Computed values

Crystal	Symmetry	System	Functional	Remark	Result	lab value
zinc-blende BP	F-43m	-	PET-OMAD-S (machine-learned potential)	-	mean atomic volume 11.5 A^3/atom	volume 11.68 Å³/atom (diffraction)
SnNa2As2	Ibam, no. 72	-	PET-MAD-S 1.6 (machine-learned potential)	without LO-TO splitting	highest Γ-point phonon frequency 231 cm⁻¹	-
HgB2TiO6	R-3, no. 148	(0001) biaxial strain, ε = +1.5%	MACE-MPA-0 (machine-learned potential)	-	mean atomic volume 11.0 A^3/atom	-
RhSi	P21/c	-0.75% biaxial strain in the (001) plane	GGA-PBE	-	longest Rh–X distance (X = first-shell neighbor) 3.059 angstrom; lattice strain perpendicular to the (001) planes 1.025 %	-
carbon	-	free-standing 2D crystal, uniaxial strain of +4% in the sheet plane, transverse to the shortest primitive vector	HSE03	-	theoretical bandgap energy 0.00 eV	-
CrVTi4C4	C2/m, no. 12	(001) biaxial strain, ε = -3.6%	r²SCAN	-	theoretical bandgap energy 0.00 eV	-
ordered Sc0.125In0.875N	C2/m, no. 12	under uniaxial strain of -2% in the [001] direction	GGA-PBE	-	mean atomic volume 12.7 A^3/atom	-
cubic perovskite BaRuO3	Pm-3m	at 4 GPa	r²SCAN	doubtful	lowest q = 0 optical phonon frequency ν_opt (minus sign if imaginary) 149.9 cm⁻¹	-
HfGe2SiO8	Cmmm, no. 65	-	GGA-PBEsol	-	lowest q = 0 optical phonon frequency ν_opt (minus sign if imaginary) 61.06 cm⁻¹; mean clamped-ion dielectric constant 4.384; long-wavelength index of refraction (isotropic average) 2.094	-
CoRh	Pm-3m, no. 221	-	GGA-PBEsol	-	magnetic moment 1.58 μ_B/atom	-
cubic CaRuO3	Pm-3m	-	GGA-PBE	-	spin polarization around the Fermi energy -4.83 %; max. atomic spin moment ms 0.980 Bohr magnetons	-
Cu4InGa3O8	P-3m1	+2% biaxial strain in the (10-10) plane	SevenNet-l3i5 (machine-learned potential)	-	energy relative to the unstrained structure 9.103 meV atom⁻¹; mean biaxial stress (tension positive) 5.891 GPa	-
L12 Pt3Fe	Pm-3m	-	DFT-LDA	not the ground state	formation enthalpy -0.14 eV/atom	formation enthalpy -82.78 kJ/mol (high-temperature direct synthesis calorimetry)
BiGaFe6	P-6m2, no. 187	-	SevenNet-0 (machine-learned potential)	-	lowest q = 0 optical phonon frequency ν_opt (minus sign if imaginary) 47.83 cm⁻¹	-
Pd2CuBi	P-6m2	-	PET-MAD-S 1.6 (machine-learned potential)	without LO-TO splitting	highest Γ-point phonon frequency 202 cm⁻¹	-
Pt2LaGeAs	Pmm2, no. 25	-	MS2	doubtful: it includes the strain energy of another functional's geometry	formation enthalpy -1.00 eV/atom	-